Benchmark for 8H-LiBa4Nb3O12

### Volume
| source | value | notes |
|---|---|---|
| expt. | 13.91 Å³/atom | diffraction |
| r²SCAN+rVV10 | 13.79 Å³/atom | calculated |